First-principles data

* SrCa2SiO5 (P-4c2), (1 1 2) slab: DFT-r2SCAN adsorption energy of whole CH4 in r2SCAN -0.17 eV
* TaNb3Fe4Ru4Al4 (P-43m), temperature: 300: a constant relaxation time in r2SCAN with spin-orbit coupling Seebeck coefficient without doping at 300 K -98 μV/K
* BaPd(SeO3)2 (C2/c): DFT-HSE06 net moment 0.00 μB/atom
* Ni2RuRe3O12 (Cmmm): DFT-r2SCAN net moment 0.17 μB/atom
* WTeO6 (P2_1/c): r2SCAN+U energy of a vacancy of O in a face -0.20 eV
* Co3Ir2Ga4Al (C2/m), (0 0 1) slab: DFT-r2SCAN work function 4.98 eV
* ZnHfTa2O8 (C2/c): DFT-r2SCAN energy of formation -3.05 eV/atom
* Zn6PdO8 (Fm-3m): DFT-HSE06 energy of formation -1.21 eV/atom
* Mg7Be16N15 (C2/m): DFT-HSE06 theoretical least direct gap 2.29 eV
* Sn2Nb2O7 pyrochlore: r2SCAN+rVV10 volume 13.5 Å³/atom
* HfNi (Pnma): DFT-r2SCAN mean energy of a set of vacancies 2.13 eV
* scheelite-type BaMoO4 (I4_1/a): DFT-r2SCAN energy of formation -2.77 eV/atom; vs experiment: formation enthalpy -1548 kJ/mol (scheelite, tetragonal, powder, 298.15 K, solution calorimetry)
* Pd5RhTe4 (P1): DFT-r2SCAN net moment 0.00 μB/atom
* Co5NiGeSi (P2_1/m): DFT-r2SCAN largest atomic moment 1.88 μB, magnetisation 1.02 T, size of the spin polarisation at Fermi level 46 %, lead of parallel spins over the best other order 39 meV per magnetic atom
* Nd2O3 (P-3m1): DFT-r2SCAN energy of formation -3.61 eV/atom; vs experiment: formation enthalpy -1809.4 kJ/mol (298 K)
* Al3O3(PO4) (C2): DFT-r2SCAN net moment 0.00 μB/atom
* MnCu3P2 (R-3m): DFT-r2SCAN largest atomic moment 3.98 μB, magnetisation 0.00 T, size of the spin polarisation at Fermi level 0.00 %, lead of parallel spins over the best other order -24 meV per magnetic atom
* Cs10Si4Te2Se (Cm): r2SCAN+rVV10 energy of formation -0.73 eV/atom
* SiO2 (I-42d): DFT-r2SCAN shear modulus 80 GPa, Young's modulus 213 GPa; vs experiment: SiO2 (amorphous): shear modulus 30 GPa, Young's modulus 73 GPa (bulk)
* CaLa2S4 (I-42d): DFT-HSE06 theoretical least direct gap 3.10 eV, theoretical band gap with spin-orbit coupling 3.03 eV; vs experiment: CaLa2S4 (Th3P4 type, I-43d): band gap 2.7 eV (powder)
* Hf2BN (R-3m): DFT-r2SCAN bulk modulus 232 GPa
* Cs6Rb8Si4Te3F24 (R-3m), (0001) slab: HSE06, as a correction to r2SCAN (remark: from the mean of two faces 0.4 eV apart; about 0.3 eV more on a face of like energy) ionisation energy by HSE06 at the most stable face 3.36 eV, electron affinity by HSE06 0.26 eV
* SnAs (C2/m): r2SCAN+rVV10 density 5.76 g/cm³, energy above competing phases 11 meV/atom, cohesive energy 3.35 eV/atom
* Ag2MgTe2 (P-3m1): r2SCAN+rVV10 energy of formation -0.42 eV/atom